First-principles data

With r²SCAN, we obtain for 2H-aluminium nitride (-0.75% biaxial strain in the (0001) plane) a mean electron mass of 0.30 m_e.
With GGA-PBEsol, we obtain for ordered Sn$_{0.25}$Si$_{0.75}$ [P-4m2, tetragonal] (+1.5% biaxial strain in the (001) plane) (remark: doubtful: the gap is so narrow that the bands may be inverted) a mean electron mass of 0.24 m_e.
With DFT-LDA, we obtain for wurtzite zinc monoxide [P6$_{3}$mc, hexagonal] (-2.25% biaxial strain in the (0001) plane, other dimensions held) a mean electron mass of 0.16 m_e. In experiments on unstrained ZnO (hexagonal, P63mc), the electron mass is 0.27 m_e (300 K).
With PBEsol+D3, we obtain for zinc-blende CdS [F-43m] (+1.2% biaxial strain in the (001) plane) a mean electron mass of 0.12 m_e. When unstrained CdS (phase not stated) is measured, the electron mass is 0.204 m_e (300 K, zincblende and wurtzite not distinguished).
Calculations on NaNCO [R3m, rhombohedral] with r²SCAN yield a mean electron mass of 0.63 m_e.
With RPBE, we obtain for B$_{2}$NP [P3m1, trigonal] a mean electron mass of 0.43 m_e.
With rSCAN, we obtain for AlGa$_{2}$As$_{3}$ [I-4m2, tetragonal] a mean electron mass of 0.08 m_e.
Calculations on Pb$_{3}$CaSe$_{4}$ [Pm-3m, cubic] with GGA-PBE yield a mean electron mass of 0.12 m_e.
Calculations on InScSi$_{2}$O$_{7}$ [C2, monoclinic] with DFT-LDA yield a mean electron mass of 0.53 m_e.
With GGA-PBE, we obtain for alpha-Ga2O3 [R-3c] a mean electron mass of 0.21 m_e. Experimentally, Ga2O3 (alpha (corundum, rhombohedral), R-3c) has an electron mass of 0.316 m_e (film, along c, infrared ellipsometry).
Calculations on scandium trichloride [Pm-3m, cubic] with MS2 (remark: doubtful) yield a mean electron mass of 0.85 m_e.
With rSCAN, we obtain for InAl3Sb4 [R3m] (remark: doubtful) a mean electron mass of 0.20 m_e.
With r2SCAN+D3(BJ), we obtain for Na2Te [Fm-3m] (at 6 GPa) a mean electron mass of 0.41 m_e.
With rSCAN, we obtain for TiSiC$_{2}$ [P-4m2, tetragonal] (-2% biaxial strain in the (110) plane) a mean electron mass of 0.53 m_e.
With DFT-LDA, we obtain for cubic indium monophosphide [F-43m, cubic] a mean electron mass of 0.03 m_e. Measurements on it find an electron mass of 0.0765 m_e (zincblende).
With GGA-PBE, we obtain for antifluorite sodium monosulfide [Fm-3m, cubic] a mean electron mass of 0.29 m_e.